Q: What does DFT-LDA give for InGa$_2$AlP$_4$ in Cm, No. 8?
A: The theoretical E$_{gap}$ is 0.99 eV.

Q: What does HSE give for MgAg$_2$SiTe$_4$ in C2, No. 5?
A: The theoretical E$_{gap}$ is 1.69 eV.

Task: estimate the HSE06@PBE result for a freestanding sheet of ordered InSe$_{0.5}$S$_{0.5}$ in R3m, No. 160 (N = 3 layers).
Answer: theoretical E$_{gap}$ 1.54 eV

Q: What does HSEsol give for a (100) slab of HfSiSe in P4/nmm, No. 129 (7.2 Å thick film)?
A: The theoretical E$_{gap}$ is 0.20 eV.

Task: estimate the GGA-PBEsol result for the (110) surface of Al in Fm-3m (7.1 Å film).
Answer: theoretical E$_{gap}$ 0.00 eV
When bulk Al (Fm-3m) is measured, the band gap is 0 eV (a metal, no gap).

Task: estimate the HSE result for a freestanding sheet of Sb$_2$Se$_2$Te in R3m, No. 160 (N = 3 layers).
Answer: theoretical E$_{gap}$ 0.19 eV

Task: estimate the HSE result for Y$_2$Lu$_2$S$_3$O$_3$ in C2, No. 5.
Answer: theoretical E$_{gap}$ 4.12 eV

Task: estimate the HSEsol result for a (100) slab of HfNF in Pmn2$_1$, No. 31 (6.6 Å thick film).
Answer: theoretical E$_{gap}$ 3.23 eV

Q: What does HSE give for Sc$_2$InN$_3$ in P2$_1$/m, No. 11?
A: The theoretical E$_{gap}$ is 2.35 eV.

Q: What does DFT-LDA give for a (010) slab of CoNiAlAs in Pmc2$_1$, No. 26 (11.4 Å thick film)?
A: The theoretical E$_{gap}$ is 0.00 eV.

Q: What does WC give for InAl4N5 in C2/m?
A: The theoretical E$_{gap}$ is 2.86 eV.
In experiments on Al0.8In0.2N (alloy, P63mc), the band gap is 4.44 eV (film, in the basal plane, 300 K, spectroscopic ellipsometry).

Task: estimate the GGA-PBEsol result for a (110) slab of ordered Ge$_{0.4}$Si$_{0.6}$ in C2/m, No. 12 (slab thickness 7.7 Å, H-passivated).
Answer: theoretical E$_{gap}$ 1.40 eV